DFT results

[AM05] β-cristobalite SiO2 (space group I-42d, No. 122): theoretical min. direct gap = 5.889 eV [lab value: SiO2 (P42/mnm): optical gap 8.75 eV (single crystal, 290 K, optical absorption threshold)]
[DFT-PBEsol] cubic CsCdCl3 (space group Pm-3m), at 0.5 GPa: theoretical min. direct gap = 2.303 eV [lab value: CsCdCl3 (P63/mmc) at ambient pressure: optical gap 4.75 eV (optical absorption)]
[GFN1-xTB (tight binding)] 3C-SiC, at 4 GPa: theoretical min. direct gap = 3.853 eV [lab value: SiC (3C, F-43m) at ambient pressure: smallest direct gap 5.8 eV (X5v-X1c critical point transition, assigned with band calculation, reflectivity)]
[DFT-PBEsol] ScAlN2 (space group P-4m2), +1.5% biaxial strain in the (100) plane: theoretical min. direct gap = 2.855 eV
[rev-vdW-DF2] tetragonal K2PdBr4 (space group P4/mmm, No. 123), on the lattice of K2PdCl4: theoretical min. direct gap = 0.779 eV [lab value: unstrained K2PdBr4 (P4/mmm): optical gap 1.82 eV (single crystal, 8 K, optical absorption)]
[GW (G0W0 from PBEsol)] tetragonal GaB2N2P (space group I-4m2, No. 119): theoretical min. direct gap = 1.835 eV
[DFT-HSE06] rosiaite (PbSb2O6): theoretical min. direct gap = 3.580 eV
[DFT (LDA)] GaSb (remark: doubtful: the gap is so narrow that the bands may be crossed or inverted): theoretical min. direct gap = 0.138 eV [lab value: band gap 0.81 eV (zincblende, 4 K)]
[GW (G0W0 from PBEsol)] löllingite (FeAs2), -1.5% uniaxial strain along [100]: theoretical min. direct gap = 0.663 eV
[DFT-PBEsol] tetragonal AlBN2 (space group P-4m2, No. 115): theoretical min. direct gap = 2.951 eV
[GW (G0W0 from PBE)] c-BAs, -0.8% biaxial strain in the (111) plane: theoretical min. direct gap = 3.990 eV [lab value: unstrained BAs (F-43m): smallest direct gap 4.12 eV (298 K, ellipsometry)]
[GW (G0W0 from PBE)] zinc-blende GaAs (space group F-43m), at 8 GPa: theoretical min. direct gap = 1.835 eV [lab value: GaAs (ZnS type, F-43m) at ambient pressure: band gap 1.35 eV (298 K)]